We ran DFT-r2SCAN on a Zn substitutional on Pd in CaMgPd2Si2 (P-3m1, No. 164) (on 1 of 18 sublattice sites) and found that its density of states within about 0.4 eV of the Fermi energy is 0.389 states/eV per atom.
We ran DFT-PBEsol on a neutral Br vacancy (2-fold site) in CsLaIn2Br6 (R3, No. 146) (30-atom supercell, elemental reference states) and found that its E_form is 3.5 eV.
When a Zn substitutional on Pd in PdCu5 (Cmmm, No. 65) (dopant: Zn, 16.7%) is calculated with DFT-HSE06, the density of states within about 0.4 eV of the Fermi energy is 0.228 states/eV per atom.
When KOsF6 (R-3m, No. 166) is calculated with DFT-r2SCAN, the atomic volume is 15 Å^3/atom. Measurements on KOsF6 (R-3) find a volume of 15.14 Å³/atom (diffraction).
When ZrAuAl2 (P4/mmm, No. 123) is calculated with DFT-r2SCAN, the density of states within about 0.4 eV of the Fermi energy is 0.377 states/eV per atom.
We ran AM05 on TaAlCo4 (F-43m, No. 216) (remark: doubtful: it includes the strain energy of another functional's geometry) and found that its enthalpy of formation is -0.3 eV atom⁻¹.
When Ba2V2O7 (C2/m, No. 12) is calculated with PET-OMAD-S (machine-learned potential), the atomic volume is 18 Å^3/atom.
When Ga substituting for Zn (next to 2 Cu and 10 Zn) in CuZn8 (I4/mmm) (1 in 24) is calculated with DFT-r2SCAN, the lattice parameter along the a axis is 8.113 Å, the lattice parameter c is 3.794 Å, the average bond length at the dopant site (12 nearest neighbors) is 2.709 Å and the relative variation of the volume per atom is 0.842 %.
When neutral antisite Te on the Sn sublattice in HfSnSe2Te2 (P-3m1, No. 164) (24-atom supercell, elemental reference states) is calculated with MS-B86bl (remark: doubtful: it includes the strain energy of another functional's geometry), the E_form is 1.1 eV.
We ran HSE06@PBE on SnGeSSe (P21/m) and found that its computed bandgap is 1.3 eV.
When a 2D form of Hf2VS4Se2 (C2/m, No. 12) (number of layers: 1) is calculated with HSE06+D3(BJ), the largest atomic spin magnetic moment is 1.126 Bohr magnetons.
When Ba3Pd2Cu2 (C2/m, No. 12) is calculated with PET-OMat-S (machine-learned potential), the lowest q = 0 optical phonon frequency ν_opt (minus sign if imaginary) is 49.59 cm-1.
We ran r2SCAN+SOC on MgAgCu2(100) surface (I4/mmm, No. 139) (d_slab = 7.7 Å) (remark: doubtful) and found that its density of states within about 0.2 eV of the Fermi energy is 0.294 states/eV per atom.
When Ga substituting for Cr (4-fold site) in Cr23C6 (Fm-3m) (1 in 23) is calculated with DFT-r2SCAN, the lattice parameter along the a axis is 10.52 Å, the average bond length at the dopant site (4 nearest neighbors) is 2.587 Å and the relative variation of the volume per atom is 1.068 %.
When a Mg substitutional on Au in AcAuAsH (P3m1, No. 156) (on 1 of 8 sublattice sites) is calculated with DFT-HSE06 (remark: doubtful: it includes the strain energy of another functional's geometry), the substitutional energy is 0.1 eV.
We ran DFT-r2SCAN on a 2D form of Pt3S2Te3Se and found that its enthalpy of formation is -0.4 eV atom⁻¹.
We ran PET-MAD-S 1.6 (machine-learned potential) on Hf2Zr3BN4 (C2/m) and found that its enthalpy of formation is -1.7 eV atom⁻¹.
When an O substitutional on N in U2N2Te (I4/mmm, No. 139) (on 1 of 10 sublattice sites) is calculated with DFT-PBEsol, the density of states within about 0.4 eV of the Fermi energy is 1.652 states/eV per atom, the spin polarisation of the electronic states near the Fermi level is 88.32 %, the net μ_spin per cell is 20.97 Bohr magnetons and the largest atomic spin magnetic moment is 1.563 Bohr magnetons.
When a neutral In vacancy (site 1 of 6) in In6P4AsSb (P3m1, No. 156) (36-atom supercell, elemental reference states) is calculated with rev-vdW-DF2 (remark: doubtful: it includes the strain energy of another functional's geometry), the E_form is 3.8 eV.
We ran DFT-PBEsol on neutral interstitial Ag in SrAgIn2Sn (I4mm, No. 107) (25-atom supercell, elemental reference states) and found that its E_form is 1.4 eV.
We ran MS1 on an Au substitutional on Si in Y5Si3 (P63/mcm, No. 193) (on 1 of 12 sublattice sites) and found that its density of states within about 0.4 eV of the Fermi energy is 0.622 states/eV per atom.
When In2Ga3AsSb4 (R3m, No. 160) is calculated with DFT-PBEsol (remark: without LO-TO splitting), the highest-frequency Γ mode without LO–TO splitting is 240 cm-1.
When MoCo2(001) surface (Cmcm, No. 63) (d_slab = 8.2 Å) is calculated with DFT-HSE06, the density of states within about 0.2 eV of the Fermi energy is 0.452 states/eV per atom, the spin polarisation of the electronic states near the Fermi level is 3.70 % and the largest atomic spin magnetic moment is 1.998 Bohr magnetons.
When a neutral Cu interstitial in Rb3AlF6 (I4/m) (30-atom cell) is calculated with DFT-PBEsol (remark: doubtful: the moment doesn't fit the electron count, so bands are partly filled on this k-mesh), the net μ_spin per cell is 0.778 Bohr magnetons and the largest atomic spin magnetic moment is 0.222 Bohr magnetons.